| Compound | Space group | System | Functional | Remark | Result | experiment |
|---|---|---|---|---|---|---|
| ordered Sn0.625Ge0.375 | P-43m, #215 | As replacing Ge, 1/12 substitution | PBEsol | - | density of states within about 0.4 eV of the Fermi energy 0.138 states/eV per atom | - |
| C2 Pb3 Sn1 | C222_1, #20 | - | PET-OMat-S (machine-learned potential) | - | bulk modulus K 54 GPa | - |
| BiPd | P63/mmc | (11-20) surface, 8.5 Å film | PBEsol | - | E_vac − EF 4.38 eV | - |
| As1 Ge1 | - | 2D sheet | PBE | - | mean nearest-neighbor separation 2.480 angstrom; height difference Δz between the highest and lowest atoms 5.096 angstrom; unit cell dimension a 3.819 angstrom; lattice parameter b 22.20 angstrom; average distance from As to its 3 nearest neighbors 2.489 angstrom | - |
| θ-Al2O3 (100) | - | 11.5 Å thick | PBEsol+D3(BJ) | - | conduction band minimum below the vacuum level 2.79 eV | Al2O3 (phase not stated): electron affinity 1 eV |
| zinc-blende GaP | F-43m | Ge substituting for Ga, 1 in 16 | PBEsol | doubtful: it includes the strain energy of another functional's geometry | substitution energy 1.61 eV | - |
| Cr1 N3 V1 W1 | P3m1, #156 | C replacing N (next to 3 Cr and 3 W), C doping level: 16.7% | PBEsol | - | density of states within about 0.4 eV of the Fermi energy 0.495 states/eV per atom | - |
| Li2TaNbO6 | R3 | - | PW91 | doubtful: it includes the strain energy of another functional's geometry | mixing energy relative to LiNbO3 and LiTaO3 in the R3c structure 2.404 meV atom⁻¹ | - |
| wurtzite AlN | P63mc | (10-10) surface, 10.8 Å film | PBE0@PBE | - | ionisation energy 6.97 eV | AlN (P63mc): ionisation energy 9.5 eV (air-exposed epitaxial film, unchanged after sputter and anneal, synchrotron ARUPS) |
| stishovite (SiO2) | P42/mnm | - | PET-OMat-S (machine-learned potential) | - | V/N 8.1 Å³ per atom | volume 7.75 Å³/atom (diffraction) |
| ordered In0.5Al1.5O3 | Cm, #8 | - | MACE-MPA-0 (machine-learned potential) | - | GH 75.01 GPa; Hill-averaged Young's modulus 194.8 GPa; highest Γ-point phonon frequency of the simulation cell 778.0 cm-1; isotropic Poisson ratio (VRH) 0.299; longitudinal sound velocity vl (polycrystalline) 7.663 km/s; transverse sound velocity vt of the polycrystalline aggregate 4.105 km/s | - |
| Hg1 Li1 Te1 (100) | Pnma, #62 | 11.8 Å thick | r²SCAN | doubtful: it includes the strain energy of another functional's geometry | surface energy σ 0.09 J/m^2 | - |
| Ru1 Te1 Ti1 | F-43m, #216 | Sb replacing Te, 1/8 substitution | r²SCAN | - | substitution energy 0.46 eV | - |
| Sb4SSe3I4 | Pm | neutral Se-on-I antisite (site 3 of 4), 24-atom cell, from the pure elements | SevenNet-0+D3(BJ) (machine-learned potential) | - | E_f 0.98 eV | - |
| orthorhombic PtSi | Pnma | (010) surface, 7.2 Å film | PBEsol | - | density of states within about 0.2 eV of the Fermi energy 0.366 states/eV per atom | - |
| Hf1 Ni4 P2 | P4_2/mnm, #136 | - | r²SCAN | - | formation enthalpy -0.81 eV per atom | - |